When SrBaSeSO8 (P3m1) is calculated with PET-OMAD-S (machine-learned potential), the mean atomic volume is 18 Å3/atom. When Hf2Mo2CN2 (Imm2) is calculated with DFT-PBEsol, the lowest optical phonon frequency at Γ (imaginary shown as negative) is 86.96 1/cm. We ran PET-MAD-S 1.6 (machine-learned potential) on GaAl4N5 (I-4) and found that its C44 is 186.0 GPa, its Poisson's ratio from the Hill-averaged bulk and shear moduli is 0.230, its H_V (empirical estimate) is 19.31 GPa, its longitudinal wave velocity of the polycrystalline aggregate is 9.706 km s⁻¹, its polycrystalline shear wave velocity is 5.748 km s⁻¹ and its Debye temperature from elastic constants is 862.2 K. We ran DFT-HSE06 on Ag2CdSc (P4mm) and found that its DOS within ~0.2 eV of E_F is 0.436 states/eV per atom and its Fermi-surface average of v_F is 5.609 10⁵ m/s. We ran WC on Mg2NiCu3 (R-3m) (on the lattice of Mg2IrCu3) and found that its DOS within ~0.2 eV of E_F is 0.333 states/eV per atom. When PdCo2FeN (P4/mmm) is calculated with rVV10, the DOS within ~0.2 eV of E_F is 0.902 states/eV per atom, the spin polarization ratio near the Fermi energy is -64.19 % and the largest on-site spin moment is 2.714 Bohr magnetons. When Zn7CdSe2Te6 (Pmm2) (-0.8% biaxial strain in the (010) plane) is calculated with Stillinger-Weber (force field), the mean atomic volume is 27 Å3/atom. We ran DFT-HSE06 on CuY2La (P4mm) (remark: without LO-TO splitting) and found that its highest Γ-point phonon frequency is 133 1/cm. We ran HISS+SOC on Ruddlesden-Popper Cd2Rb3Cl7 and found that its C33 is 43.76 GPa, its C44 is 7.72 GPa, its Poisson's ratio from the Hill-averaged bulk and shear moduli is 0.314, its longitudinal wave velocity of the polycrystalline aggregate is 3.445 km s⁻¹, its polycrystalline shear wave velocity is 1.794 km s⁻¹ and its Debye temperature from elastic constants is 192.2 K. We ran DFT-r2SCAN on YAlTe3 (P21/m) and found that its lowest optical phonon frequency at Γ (imaginary shown as negative) is 32.13 1/cm. When ZnCuLaMg (F-43m) is calculated with DFT-PBEsol (remark: without LO-TO splitting), the highest Γ-point phonon frequency is 202 1/cm. We ran DFT-PBEsol on BiHgP (R3m) and found that its G_VRH is 10.73 GPa, its Hill-averaged Young's modulus is 28.45 GPa, its C11 is 54.43 GPa, its C12 is 25.69 GPa, its C13 is 16.65 GPa and its C33 is 31.01 GPa. When Cr3Ta4 (P6/mmm) is calculated with SevenNet-l3i5 (machine-learned potential), the formation energy from the elements is -0.1 eV per atom. When HfRaO3 (Pm-3m) is calculated with r²SCAN+D3(BJ)-ATM (remark: without LO-TO splitting), the highest Γ-point phonon frequency is 481 1/cm. When AsSeBr (P63mc) is calculated with vdW-DF-C09, the electron effective mass m* is 0.39 m₀. We ran vdW-DF-cx on solid hydrogen peroxide (HO) (at 6 GPa) and found that its mean atomic volume is 6 Å3/atom. When HO (P41212) at ambient pressure is measured, the volume is 8.24 Å³/atom (diffraction). We ran DFT-PBEsol on PbSnGe4 (Imm2) (+6.75% shear strain between [010] and [100]) (remark: without LO-TO splitting) and found that its highest Γ-point phonon frequency is 267 1/cm. When MoTi5N6 (P-3m1) is calculated with DFT-HSE06, the calculated bandgap energy is 0.0 eV. We ran DFT-r2SCAN on Pt2ZnSi2 (C2/m) (on the lattice of MgPt2Si2) and found that its DOS within ~0.2 eV of E_F is 0.331 states/eV per atom, its direction-averaged ω_p is 4.370 eV and its mean ρ_0 × λ over crystal directions is 16.09 10⁻¹⁶ Ω m². We ran DFT-PBEsol on KLiCu2Br4 (I222) and found that its electron effective mass m* is 0.54 m₀. We ran DFT-HSE06 on In4NAs3 (P3m1) and found that its DOS within ~0.2 eV of E_F is 0.052 states/eV per atom. We ran DFT-r2SCAN on TlIn2RbSe4 (P-6m2) and found that its mean atomic volume is 28 Å3/atom. We ran rev-vdW-DF2 on NbYGe (P4/nmm) and found that its DOS within ~0.2 eV of E_F is 1.069 states/eV per atom. When RhKSe2 (R3m) is calculated with PET-OMAD-S (machine-learned potential), the bulk modulus K is 56 GPa.